optB88-vdW predicts that antiperovskite Sc3InN in Pm-3m (-1.2% uniaxial strain along [110]) has a V/N of 18 A^3/atom. As measured, unstrained Sc3InN (Pm-3m) has a volume of 17.60 Å³/atom (diffraction).
DFT-PBEsol gives RbMgSbI6 in P312 a V/N of 45 A^3/atom.
DFT-r2SCAN gives white tin (Sn) (-1.2% equibiaxial strain in (100)) a V/N of 27 A^3/atom. Experimentally, unstrained Sn (I41/amd) has a volume of 27.05 Å³/atom (diffraction).
DFT-r2SCAN gives MgZn4SSe4 in R3m (at 3 gigapascals) a V/N of 22 A^3/atom.
r²SCAN+rVV10 predicts that MoBr3 in C2/m has a V/N of 28 A^3/atom. When MoBr3 (Pmmn) is measured, the volume is 28.70 Å³/atom (298 K, diffraction).
DFT-r2SCAN gives MgLi2SiTe4 in I-42m (uniaxially strained by +2% along [100]) a V/N of 30 A^3/atom.
DFT-HSE06 gives AgInSn2 in P4/mmm a V/N of 25 A^3/atom.
GAM predicts that BaPtO3 in Cmcm has a V/N of 14 A^3/atom.
DFT-r2SCAN predicts that LiBeSb in P4/nmm has a V/N of 17 A^3/atom. Measurements on LiBeSb (P63mc) find a volume of 16.78 Å³/atom (diffraction).
SevenNet-l3i5+D3(BJ) (machine-learned potential) predicts that CaMg5P4 in P-3m1 has a V/N of 20 A^3/atom.
DFT-PBEsol gives ScZr4Cd in Cmmm a V/N of 22 A^3/atom.
DFT-r2SCAN gives FrPtF6 in R-3m (remark: doubtful: two programs disagree under PBEsol) a V/N of 19 A^3/atom.
vdW-DF-cx predicts that Ti6Nb2VZn3 in Cmmm (+2.4% equibiaxial strain in (001)) has a V/N of 16 A^3/atom.
DFT-HSE06 gives LaNi2P2 in I4/mmm (at 5 gigapascals) a V/N of 15 A^3/atom. In the lab, LaNi2P2 (I4/mmm) at ambient pressure shows a volume of 15.47 Å³/atom (diffraction).
HISS+SOC predicts that La2SeSCl2 in Pmn21 has a V/N of 24 A^3/atom.
DFT-PBEsol predicts that Cd2Hg5Te7 in R3m has a V/N of 34 A^3/atom.
DFT-PBEsol gives SrY2F8 in C2/m (uniaxially strained by -1.5% along [001]) a V/N of 13 A^3/atom.
DFT-PBEsol predicts that CdIn4P4Se in R3m has a V/N of 26 A^3/atom.
DFT-HSE06 predicts that SrGa3Si in I4mm has a V/N of 21 A^3/atom.
CHGNet 0.3.0 (machine-learned potential) gives Hf2N2S in P-3m1 (at 2 gigapascals) a V/N of 14 A^3/atom.
TM gives YScAl2N4 in P4mm a V/N of 11 A^3/atom.
WC gives Hf2MoIn in P4/mmm (at 6 gigapascals) a V/N of 19 A^3/atom.
PET-OMat-S+D3(BJ) (machine-learned potential) gives Cd3S2Se in C2 a V/N of 23 A^3/atom.
optB86b-vdW predicts that Mg5Zn in P-6m2 has a V/N of 21 A^3/atom.
DFT-PBEsol gives BaZn2Sb in P4mm a V/N of 28 A^3/atom.
DFT-PBEsol gives Cd3Zn2Sn in P4/mmm a V/N of 20 A^3/atom.
SCAN predicts that K4CdBi2 in R-3m has a V/N of 46 A^3/atom.
DFT-r2SCAN gives AuHg2InTe4 in I-42m a V/N of 34 A^3/atom.
DFT (LDA) gives WH in P63/mmc (-1.5% equibiaxial strain in (0001)) a V/N of 8 A^3/atom.
DFT-HSE06 predicts that MgMo2S4 in Fd-3m has a V/N of 19 A^3/atom.
DFT-PBEsol gives Ba3BeN2O in P4/mmm a V/N of 20 A^3/atom.
PET-MAD-S 1.6 (machine-learned potential) predicts that ZnCd5S4Te2 in P1 has a V/N of 27 A^3/atom.